crystal, symmetry, system, experiment, method, average volume per atom [Å^3/atom]
Ni3Si, Pm-3m, -, -, r2SCAN, 10.4
tetragonal TiCo2Al5, I4/mmm, -, -, vdW-DF-C09, 13.7
orthorhombic PbSnSe2, Amm2, -1% axial strain in the [010] direction, -, rev-vdW-DF2, 27.6
monoclinic MgAgAlSe3, Cm, -2% axial strain in the [010] direction, -, HSE06, 25.1
triclinic C16H16N2Te4, P-1, -, -, r2SCAN+D3(BJ), 12.3
Nb6Co7 μ phase, -, -, -, PBEsol, 13.2
SiSn, P3m1, -, -, PET-OMat-S (machine-learned potential), 27.9
orthorhombic MnNi5Ag6, Immm, -, -, r2SCAN, 14.2
orthorhombic Ag2GeS3, Cmc2_1, -, volume = 22.06 Å³/atom (diffraction), r2SCAN, 22.3
monoclinic AgSnBi2Te4, P2/m, -, -, r2SCAN, 31.2
trigonal RbIrBiO6, P312, -, -, MACE-MPA-0 (machine-learned potential), 19.3
triclinic CH7B3O, P-1, -, -, r2SCAN+D3(BJ), 9.6